Computed values

[VASP (PBEsol with hybrid band edges)] GaAs grown at 480 °C (anion share 0.8) with Be at a doping level of 10^18.5 cm⁻³: log10 p (cm^-3) = 18.50, decimal logarithm of the compensation charge density in cm⁻³ = 15.07, log₁₀(solubility/cm⁻³) = 19.31, supersaturation in energy terms = -0.248 eV
[DFT (PBEsol)] K2MoO4 (Fddd): cell volume per atom = 19.2 Å^3/atom; vs experiment: K2MoO4 (C2/m): volume = 18.21 Å³/atom (diffraction)
[r2SCAN+rVV10] CrTiO5 (001) surface (P-1, No. 2), no spin: γ_surf = 0.20 J/m²
[r2SCAN meta-GGA] UFe2Ge2 (I4/mmm): formation energy per atom = -0.27 eV atom⁻¹
[r2SCAN with spin-orbit coupling] MgIn2Se4 (magnesium indium selenide) (I-4, No. 82): energy separation between the valence-band maximum and the split-off band in r2SCAN = 0.362 eV, VB-edge spin splitting Δv from r2SCAN = 0.000 meV, r2SCAN-calculated Rashba SOC parameter α of the VB edge = 0.07 eV Å, CB-edge spin splitting Δc from r2SCAN = 0.000 meV, Rashba parameter at the conduction band minimum (r2SCAN) = 0.06 eV Å
[r2SCAN+rVV10] BaPd2 (Imma, No. 74): cell volume per atom = 23.6 Å^3/atom
[r2SCAN+rVV10] Pb4Sn2Ta2O13 (Imm2, No. 44): density = 9.14 g/cm³, energy above the convex hull of competing phases = -19 meV per atom, energy of cohesion = 5.65 eV atom⁻¹
[r2SCAN meta-GGA] Er2Ru2Sn (Cmmm, No. 65): formation energy per atom = -0.48 eV atom⁻¹